When the neutral N vacancy (next to 6 Sc) in trigonal ordered Sc0.5In0.5N (space group P-3m1, No. 164) (36-atom cell, μi = μi(pure element)) is calculated with LDA (remark: doubtful: it includes the strain energy of another functional's geometry), the defect formation energy is 4.1 eV.
We ran PBE+D3(BJ) on a two-dimensional structure of epsilon-gallium selenide (2 ML) and found that its cleavage energy Ecl is 0.3 J/m^2.
We ran HSE06@PBE on the (0001) surface of β-Ge3N4 (space group P63/m) (6.2 Å film) and found that its calculated band gap is 2.3 eV.
When substitutional C on the N site (site 5 of 8) in monoclinic ordered Si1.5Ge1.5N4 (space group Pm, No. 6) (with 6.25% carbon) is calculated with r2SCAN, the calculated largest gap near EF is 1.848 eV and the calculated occupied-unoccupied gap is 1.094 eV.
We ran WC on the (110) surface of LuN (space group Fm-3m) (10.1 Å film) (remark: doubtful: it includes the strain energy of another functional's geometry) and found that its γ_surf is 2.6 J/m^2.
When the (100) surface of HgGeSe2 (space group Pmn21) (5.9 Å film) is calculated with PW91 (remark: doubtful: it includes the strain energy of another functional's geometry), the γ_surf is 0.3 J/m^2.
Experiment gives MgF2 (P42/mnm) a volume of 10.88 Å³/atom (diffraction). We ran r2SCAN on fluorite-type magnesium fluoride (space group Fm-3m, No. 225) and found that its volume is 10 Å³ per atom.
We ran PBE on cubic CuIn2S4 (space group Fd-3m, No. 227) (remark: doubtful: it includes the strain energy of another functional's geometry) and found that its enthalpy of formation is -0.4 eV per atom.
We ran r2SCAN+D3(BJ) on a sheet of CdSnS2 (space group R3m) (3 layers) and found that its calculated Eg (direct) is 0.383 eV.
Experiment gives ZnTe (F-43m) an electron affinity of 3.5 eV (approximate value). When the (110) surface of ZnTe (space group F-43m) (13.1 Å film) is calculated with WC, the electron affinity χ is 3.7 eV.
We ran PBE on tetragonal Zr2AlN3 (space group I4/mmm, No. 139) and found that its mean density of states in a window of roughly ±0.2 eV centred on EF is 0.200 states/eV per atom.
We ran r2SCAN+D3(BJ) on a two-dimensional structure of rhombohedral ordered MoSe1.75S0.25 (space group R3m, No. 160) (1 layer thick) and found that its enthalpy of formation is -0.7 eV per atom.
When orthorhombic W2CoNi(110) surface (space group Pmmm, No. 47) (10.9 Å slab) is calculated with PBE, the workfunction is 5.1 eV.
We ran PW91 on tetragonal BaRh2AsP(100) surface (space group I4mm, No. 107) (7.9 Å slab) and found that its calculated band gap is 0.0 eV.
We ran PBE on the neutral P vacancy in rhombohedral ordered AlP0.5Sb0.5 (space group R3m, No. 160) (supercell of 28 atoms) (remark: doubtful) and found that its largest displacement of a host atom is 1.879 Å.
We ran r2SCAN on monoclinic ordered NbAs0.25P0.75 (space group C2, No. 5) and found that its mean density of states in a window of roughly ±0.4 eV centred on EF is 0.230 states/eV per atom.
We ran SevenNet-0 (machine-learned potential) on orthorhombic-I hafnium oxide(001) surface (space group Pbca, No. 61) (15.1 Å slab) and found that its γ_surf is 1.5 J/m^2.
When GaAlO3 (alloy, R-3c) is measured, the band gap is 6.45 eV (film, XPS energy-loss onset). When monoclinic GaAlO3 is calculated with HSE06@PBE, the calculated Eg (direct) is 5.121 eV.
When the neutral H interstitial in monoclinic GaAl2PAs2 (space group Pm, No. 6) (24-atom cell, μi = μi(pure element)) is calculated with PET-OMat-S+D3(BJ) (machine-learned potential), the defect formation energy is 1.3 eV.
We ran r2SCAN on substitutional Zn on the Au site (13-fold site) in γ-brass Au5Cd8 (1 in every 10 substituted) (remark: doubtful) and found that its ΔE_sub is 0.3 eV.
When trigonal CoCu (space group P-3m1, No. 164) is calculated with MEAM (force field), the frequency of the lowest Γ-point optical mode (negative values denote imaginary frequencies) is 88.83 cm-1.
Experiment gives bulk PbSe (rocksalt, Fm-3m) a smallest direct gap of 0.29 eV (300 K). We ran PBEsol on B1 lead selenide(001) surface (12.3 Å slab) and found that its calculated Eg (direct) is 0.841 eV.
When the (010) surface of orthorhombic ZnSiN2 (space group Pna21) (15.6 Å film) is calculated with PBEsol, the VBM depth below vacuum is 6.1 eV.
When orthorhombic ordered Zr0.5Ti0.5Si2(110) surface (space group F222, No. 22) (6.4 Å slab) is calculated with PBEsol, the γ_surf is 2.3 J/m^2.